Computed values

r2SCAN meta-GGA predicts that Cd$_2$ZnSeTe$_2$ in Imm2 has a mean atomic volume of 31 Å^3/atom.
PET-OMAD-S (machine-learned potential) gives ordered Zr$_{0.75}$Ti$_{0.25}$S$_2$ in P1 a mean atomic volume of 19 Å^3/atom.
r²SCAN+rVV10 gives vulcanite CuTe in Pmmn a mean atomic volume of 23 Å^3/atom. Experiment gives it a volume of 21.37 Å³/atom (diffraction).
HISS predicts that TlScF6 in R-3 (at 5 GPa) has a mean atomic volume of 13 Å^3/atom.
BEEF-vdW predicts that rutile SnO$_2$ (+0.8% [110] uniaxial strain) has a mean atomic volume of 13 Å^3/atom. Experiment gives unstrained SnO2 (P42/mnm) a volume of 11.91 Å³/atom (diffraction).
HSE06 hybrid DFT predicts that NbRh$_2$Hg in I4/mmm ((001) in-plane biaxial strain of +1%) has a mean atomic volume of 16 Å^3/atom.
PET-OMAD-S (machine-learned potential) gives NaLuO$_2$ in P6$_3$/mmc (+1% [1$\bar{1}$00] uniaxial strain) a mean atomic volume of 13 Å^3/atom.
DFT (PBEsol) gives Sc$_4$P$_3$S in Pm$\bar{3}$m a mean atomic volume of 18 Å^3/atom.
MACE-MPA-0 (machine-learned potential) predicts that Ba3CaIr2Ag2N2 in Fmmm has a mean atomic volume of 25 Å^3/atom.
rVV10 gives GaSb$_3$Se$_3$Te$_3$ in Pm a mean atomic volume of 30 Å^3/atom.
vdW-DF3-opt1 predicts that RbBrF$_2$ in R$\bar{3}$m ((0001) in-plane biaxial strain of -1.5%) has a mean atomic volume of 26 Å^3/atom.
DFT (PBEsol) predicts that CsN$_2$ in I4/mmm has a mean atomic volume of 25 Å^3/atom.
MACE-MPA-0 (machine-learned potential) gives RbLi2As in R-3m a mean atomic volume of 27 Å^3/atom.
GFN1-xTB (tight binding) predicts that 2H-WS$_2$ (-3% [1$\bar{1}$00] uniaxial strain) (remark: doubtful: it relaxed to a cell whose proportions differ from the given one's by over 8%) has a mean atomic volume of 17 Å^3/atom. Experimentally, unstrained WS2 (P63/mmc) has a volume of 17.68 Å³/atom (diffraction).
DFT (PBEsol) gives InGa$_2$P$_3$ in Cmc2$_1$ ((100) in-plane biaxial strain of +2.4%) a mean atomic volume of 22 Å^3/atom.
WC predicts that ZnHfN$_2$ in I$\bar{4}$2d has a mean atomic volume of 13 Å^3/atom.
MACE-MPA-0+D3(BJ) (machine-learned potential) gives LiBiOSe in P4/nmm a mean atomic volume of 17 Å^3/atom.
AM05 gives La$_2$O$_2$BrI in P4mm (remark: doubtful: it relaxed to a cell whose proportions differ from the given one's by over 8%) a mean atomic volume of 29 Å^3/atom.
DFT (PBEsol) predicts that Cu3Al5 in P2/m has a mean atomic volume of 14 Å^3/atom.
HSE06+D3 gives AsSBr in P2$_1$/m a mean atomic volume of 26 Å^3/atom.
rev-vdW-DF2 gives AlBNAs in Amm2 a mean atomic volume of 16 Å^3/atom.
DFT (PBEsol) gives LaIrAs in I4$_1$md ((100) in-plane biaxial strain of +1%) a mean atomic volume of 22 Å^3/atom.
r2SCAN meta-GGA predicts that Ca$_3$AuSn$_2$ in P4/mmm has a mean atomic volume of 26 Å^3/atom.
r2SCAN meta-GGA predicts that Sr6STeSe4 in C2/m has a mean atomic volume of 31 Å^3/atom.
r²SCAN+D3(BJ)-ATM+SOC predicts that WTiSi3C5 in P3m1 (-2.4% uniaxial strain along [11-20]) has a mean atomic volume of 11 Å^3/atom.
MACE-MPA-0 (machine-learned potential) gives HfMoZrCN2 in Cmcm (at 16 GPa) a mean atomic volume of 11 Å^3/atom.
r2SCAN meta-GGA predicts that BaMg$_2$O$_3$ in Immm has a mean atomic volume of 13 Å^3/atom.
r2SCAN meta-GGA predicts that Y2RuZn in P4/mmm has a mean atomic volume of 21 Å^3/atom.
BEEF-vdW gives Sr2SeH2 in I4/mmm a mean atomic volume of 21 Å^3/atom.
r²SCAN+rVV10 predicts that Ti2PdAg in Fm-3m has a mean atomic volume of 16 Å^3/atom.
PET-OMAD-S (machine-learned potential) predicts that CaCu2GaAl in I-4m2 has a mean atomic volume of 17 Å^3/atom.
HISS predicts that Sr$_2$IrCd in Cm has a mean atomic volume of 36 Å^3/atom.